DFT results

Al3InN4 (space group P-43m) by DFT-HSE06 -> calculated smallest direct gap 3.611 eV
BaO6PbZr2 (space group P4/mmm), uniaxial strain ∥ [110]: +3% by HSE06@PBE -> calculated smallest direct gap 4.851 eV
B3Ga2N6Sc (space group P3m1) by TPSS -> calculated smallest direct gap 2.386 eV
LuO8ScTa2 (space group P2) by PBE0 -> calculated smallest direct gap 6.461 eV
Sn2SSe (space group R-3m) by HSE06@PBE (remark: doubtful: the gap is so narrow that the bands may be crossed or inverted) -> calculated smallest direct gap 0.065 eV
ZrGeO4 (space group Cmmm) by GW (G0W0 from PBEsol) -> calculated smallest direct gap 2.898 eV
hexagonal GaP, shear strain of +1.2% between the [11-20] and [0001] directions by HSE06@PBE -> calculated smallest direct gap 2.025 eV; vs lab value: GaP (wurtzite, P63mc): band gap 2.13 eV (nanostructure, 4 K)
cinnabar-type HgTe, +2.25% (0001) biaxial strain by DFT-PBE -> calculated smallest direct gap 0.706 eV; vs lab value: unstrained HgTe (F-43m): band gap 0.0 eV (300 K)
Hf2O8SiZr (space group I-4m2), +1.5% (001) biaxial strain by DFT-PBEsol -> calculated smallest direct gap 4.267 eV
Cl4Hf (space group P2/c), uniaxial strain ∥ [001]: -0.5% by HSE06@PBE -> calculated smallest direct gap 5.412 eV
1T-HfS2, shear strain of +2.25% between the [1-100] and [11-20] directions by DFT-HSE06 -> calculated smallest direct gap 2.671 eV
Ge2HfO8Zr (space group P-4m2) by HSEsol -> calculated smallest direct gap 4.906 eV